crystal  space group  functional  average volume per atom [A^3/atom]  measured
Ba3Sb2O8  #166  DFT-r2SCAN  17.6  -
KSr3SbO6  #167  DFT-r2SCAN  15.3  -
Hg2GeSe4  #82  DFT-r2SCAN  27.2  volume = 25.93 Å³/atom (diffraction)
Ca2NiCuAs2  #187  BEEF-vdW  20.4  -